CaY2Te3 in P-3m1
functional: r2SCAN+rVV10
volume: 30 Å³/atom

Mg8Hg7CdSi16As32 in I-4
functional: r2SCANh
volume: 24 Å³/atom

CdI2-type ZrTe<sub>2</sub>
functional: r2SCAN+rVV10
volume: 31 Å³/atom

monoclinic CaSeO<sub>3</sub> in P2<sub>1</sub>/c
functional: r2SCAN
volume: 14 Å³/atom

C5H4O3N2S2 in P-1
functional: r2SCAN+rVV10
volume: 11 Å³/atom
experiment: volume 11.38 Å³/atom (293 K, diffraction)

cubic Mo<sub>53</sub>Cu in Pm-3m, non-spin-polarized
functional: r2SCAN
volume: 16 Å³/atom

triclinic GaAl<sub>31</sub>C<sub>16</sub>Se<sub>8</sub>S<sub>8</sub> in P1
functional: r2SCANh
volume: 16 Å³/atom

monoclinic NdCuAg in C2/m
functional: r2SCAN
volume: 21 Å³/atom

tetragonal LaCu<sub>2</sub>Ga<sub>2</sub> in P4/nmm
functional: r2SCAN+rVV10
volume: 18 Å³/atom

tetragonal CuTlAs in P4/nmm
functional: r2SCAN+rVV10
volume: 21 Å³/atom

trigonal Ba<sub>2</sub>Cd<sub>6</sub>In in P-3m1
functional: r2SCAN+rVV10
volume: 28 Å³/atom

dolomite CaMg(CO<sub>3</sub>)<sub>2</sub>
functional: r2SCAN+rVV10
volume: 11 Å³/atom
experiment: volume 10.67 Å³/atom (297 K, diffraction)

Zr4CN in I41md
functional: r2SCAN
volume: 17 Å³/atom

hexagonal Hf<sub>5</sub>NiSn<sub>3</sub> in P6<sub>3</sub>/mcm
functional: PBEsol
volume: 20 Å³/atom

orthorhombic ScMnGe in Pnma
functional: r2SCAN
volume: 17 Å³/atom

orthorhombic La<sub>5</sub>Tl<sub>2</sub>Bi<sub>2</sub> in Cmce
functional: r2SCAN
volume: 35 Å³/atom

příbramite (CuSbSe2) in Pnma
functional: r2SCAN+D4
volume: 24 Å³/atom

tetragonal TaRh<sub>4</sub>Zn<sub>3</sub> in P4/mmm
functional: r2SCAN
volume: 14 Å³/atom

monoclinic TlNiS in P2<sub>1</sub>/c
functional: r2SCAN+rVV10
volume: 21 Å³/atom

hexagonal Ti<sub>2</sub>Ge in P-62m
functional: r2SCAN
volume: 16 Å³/atom

triclinic Ba<sub>8</sub>ScRh<sub>7</sub>F<sub>40</sub> in P-1
functional: r2SCAN
volume: 14 Å³/atom

trigonal CdSb<sub>2</sub> in P-3m1
functional: r2SCAN+rVV10
volume: 28 Å³/atom

Mg14GaAl in P-6m2
functional: r2SCAN
volume: 22 Å³/atom

Hf3Zr6N in Cmc21
functional: r2SCAN
volume: 21 Å³/atom